Simulation summary

As2 Be1 Ge1 (R3m, rhombohedral) was studied in LDA, where its atomic volume equals 19 Å^3/atom.
Within PBE, Re1 S1 Te1 (F-43m, cubic) is found to have an atomic volume of 22 Å^3/atom. When Re1 S1 Te1 (F-43m) is measured, the volume is 21.11 Å³/atom (296 K, diffraction).
AlGaPAs (Cm) was studied in PBE, where its atomic volume equals 22 Å^3/atom.
ordered In0.5Al0.5Sb (R3m, rhombohedral) was studied in PET-OMAD-S (machine-learned potential), where its atomic volume equals 32 Å^3/atom.
Within PBE, ScTa3Re2 (Imm2) is found to have an atomic volume of 18 Å^3/atom.
BaPbHf2O6 (I4mm) was studied in SevenNet-l3i5 (machine-learned potential), where its atomic volume equals 15 Å^3/atom.
Within rigid-ion Morse (force field), ordered Ge0.25Sn0.75O2 (Pmmm, orthorhombic) is found to have an atomic volume of 11 Å^3/atom.
Within PBE, Cd2 Mg1 S2 Se2 Zn1 (Fmm2, orthorhombic) is found to have an atomic volume of 26 Å^3/atom.
As4 In6 P1 Sb1 (Cm, monoclinic) was studied in RPBE, where its atomic volume equals 32 Å^3/atom.
As1 Ni6 P2 (P-6, hexagonal) was studied in MACE-MPA-0 (machine-learned potential), where its atomic volume equals 12 Å^3/atom.
Within PET-OMat-S (machine-learned potential), magnesium orthostannate (Pbam, orthorhombic) is found to have an atomic volume of 12 Å^3/atom.
C5 Hf3 N1 Zr3 (P31m, trigonal) was studied in PET-MAD-S 1.6 (machine-learned potential), where its atomic volume equals 13 Å^3/atom.